DFT results

Compound, Space group, System, Functional, Remark, Result, measured
AlN, -, under 3 GPa, PET-MAD-S 1.6 (machine-learned potential), -, V/N 10 Å³/atom, AlN (P63mc) at ambient pressure: volume 10.43 Å³/atom (diffraction)
FeBrCl, -, "nanosheet, lattice fixed to that of CuBrCl", PBEsol, without LO-TO splitting, highest phonon wavenumber at q = 0 (without LO–TO splitting) 280 cm^-1, -
Rb2NaAgTi2O6, C2, under +4.5% shear between [001] and [010], r2SCAN, doubtful: the differences between the cells may be largely numerical noise or rounding, effective mass of electrons 1.04 m_0, -
Hf5C2Ge2Sn, R3m, -, rSCAN, -, N(E) within ~0.2 eV of EF 0.448 states/eV per atom, -
MgSeO, R3, -, MACE-MPA-0 (machine-learned potential), -, C11 64.88 GPa; C12 69.83 GPa; C13 43.89 GPa; C33 85.29 GPa; C44 24.49 GPa, -
HfZr3C3N, R3m, -, rev-vdW-DF2, -, N(E) within ~0.2 eV of EF 0.167 states/eV per atom, -
InAuS3, C2/c, -, r2SCAN, -, orientationally averaged effective hole mass (harmonic average) 1.713 m_0, -
MgZnSe2, R3m, -, MACE-MPA-0 (machine-learned potential), -, compression modulus 51 GPa, -
TaNbCN, P-6m2, +2% biaxial strain parallel to (0001), revTPSS, -, N(E) within ~0.2 eV of EF 0.518 states/eV per atom, -
Cs5NaSe3, P-62m, lattice fixed to that of Rb5NaSe3, PBEsol, -, lowest zone-centre optic mode frequency (negative when imaginary) -36.77 cm^-1, -
CsCl-type CsI, Pm-3m, -, PBE+SOC, -, calculated smallest direct gap 3.505 eV, "band gap 6.0 eV (approximate, undoped)"
In3GaTe2Se2, P3m1, -, PBE+D3(BJ), -, V/N 31 Å³/atom, -